DFT results

Formula	Space group	Case	Functional	Remark	Result	observed
rhombohedral InGaAsSb	R3m, rhombohedral	germanium dopant on a gallium site, 1-in-7 replacement	r2SCAN+rVV10	-	density of states within about 0.4 eV of the Fermi level 0.130 states/eV per atom	-
tetragonal rutile vanadium dioxide	-	-	revPBE	-	density of states within about 0.2 eV of the Fermi level 0.802 states/eV per atom	-
orthorhombic TiGeSi	F222, orthorhombic	(110) surface, 4.2 Å thick film	DFT-PBEsol	-	mean distance to the nearest neighbour 2.501 Å; distance between the film's outermost nuclei 3.218 Å; shortest distance between two atoms 2.494 Å	-
orthorhombic ordered Hf0.5Zr0.5O2	Pmmn, orthorhombic	(010) surface, 3.6 Å thick film	DFT-PBE	-	ionization energy 6.35 eV	-
Al3SbP2	Cc	neutral Sb-on-Al antisite (site 1 of 3), 36-atom cell	HSEsol	-	calculated widest gap near the Fermi level 0.664 eV; calculated gap between filled and empty levels 0.326 eV	-
ZrTiO4	P2/c	(001) surface, 10.2 Å film	DFT-PBEsol	-	mean distance to the nearest neighbour 1.928 Å; distance between the film's outermost nuclei 8.616 Å; shortest distance between two atoms 1.796 Å	-
rhombohedral MgHgSi2S6	R3, rhombohedral	-	HSE06@PBE	-	calculated band gap 2.33 eV	-
Cu2Sb-type manganese aluminum germanide	P4/nmm, tetragonal	-	PET-OMat-S (machine-learned potential)	-	volume 14.9 Å³/atom	volume 15.15 Å³/atom (diffraction)
rhombohedral PbMgSeTe	R3m, rhombohedral	-	DFT-PBEsol	-	calculated widest gap near the Fermi level 0.438 eV; calculated gap between filled and empty levels 0.438 eV	-
trigonal LaLuY2O6	P3m1, trigonal	-	revTPSS	-	mean electron effective mass 1.51 m_e	-
Sc6In2CN	Fm-3m	-	PET-OMAD-S (machine-learned potential)	-	formation energy -1.00 eV/atom	-
hexagonal NbWS2Se2	P-6m2, hexagonal	neutral missing tungsten atom, 24-atom supercell	PBE+D3(BJ)	-	density of states within about 0.4 eV of the Fermi level 0.674 states/eV per atom	-
InGaAl2O6	R3	-	DFT-PBEsol	-	volume 9.8 Å³/atom	-
monoclinic TaZrSe4	C2/c, monoclinic	-	optB88-vdW	-	density of states within about 0.4 eV of the Fermi level 0.410 states/eV per atom	-
monoclinic Ag2AlGaAs2I2	C2, monoclinic	-	SevenNet-l3i5 (machine-learned potential)	-	formation energy -0.22 eV/atom	-
orthorhombic SrCaGe	Pnma, orthorhombic	-	PET-OMat-S (machine-learned potential)	-	formation energy -0.61 eV/atom	-
BeCd4Zn3Te8	Pm	Ga substituting for Zn (site 1 of 3), 1 in 6	r2SCAN+rVV10	-	calculated widest gap near the Fermi level 0.795 eV; calculated gap between filled and empty levels 0.000 eV	-
ZrC	-	(001) film, about 12 Å thick, with Nb for the outermost Zr	DFT-PBE	-	work function 3.82 eV	-
tetragonal Al3PAs2	I-4m2, tetragonal	(100) surface, 4.0 Å thick film	DFT-r2SCAN	-	electron affinity 3.68 eV	-
monoclinic Pb3SnI8	P2/m, monoclinic	-	PET-MAD-S 1.6+D3(BJ) (machine-learned potential)	-	bulk modulus 13 GPa	-
cubic NbNi2Al	Fm-3m, cubic	-	DFT-r2SCAN	-	formation energy -0.46 eV/atom	-
tetragonal HfZr3Si4S4	I4mm, tetragonal	chlorine dopant on a sulfur site (next to 5 Zr), 1-in-8 replacement	LAK	doubtful: it includes the strain energy of another functional's geometry	substitution energy 0.67 eV	-
monoclinic Nb2Se3	P2_1/m, monoclinic	-	DFT-PBE	-	volume 20.6 Å³/atom	volume 20.02 Å³/atom (diffraction)
triclinic Na2AgBi3S6	P-1, triclinic	neutral antisite silver on the sodium sublattice, 24-atom host supercell, chemical potentials taken from the elemental phases	DFT-r2SCAN	doubtful: it includes the strain energy of another functional's geometry	formation energy 2.36 eV	-
orthorhombic ordered Hg0.5Zn0.5F2	Cmmm, orthorhombic	(100) surface, 7.0 Å thick film	PBEsol+D3(BJ)	-	calculated band gap 2.19 eV	-
TaFeP	Pnma	(010) surface, 5.3 Å film	DFT (LDA)	doubtful	mean distance to the nearest neighbour 2.288 Å; distance between the film's outermost nuclei 3.768 Å; shortest distance between two atoms 2.099 Å	-
orthorhombic ZnCd3SSeTe2	Pmm2, orthorhombic	-	DFT-PBE	-	mean distance from Zn to its 4 nearest neighbours 2.606 Å	-
chalcopyrite CuInS2	I-42d	(110) surface, 7.8 Å film	MACE-MPA-0+D3(BJ) (machine-learned potential)	-	surface energy 0.67 J/m2	-
ZnIn2	I4/mcm	(101) surface, 4.4 Å film	DFT-PBE	-	density of states within about 0.2 eV of the Fermi level 0.605 states/eV per atom	-
monoclinic In4NPAs2	Cm, monoclinic	(010) surface, 8.3 Å thick film	DFT-PBE	-	mean distance to the nearest neighbour 2.377 Å; distance between the film's outermost nuclei 7.194 Å; shortest distance between two atoms 2.106 Å	-
rock-salt BaSe	Fm-3m	(110) surface, 18.9 Å film	DFT-r2SCAN	-	ionization energy 4.05 eV	BaSe (cubic, Fm-3m): ionisation energy 4.7 eV (298 K, photoelectric threshold)
rhombohedral GeBi2S2Te2	R3m, rhombohedral	2D sheet, thickness 1 layer	rVV10	doubtful	electron affinity 5.00 eV	-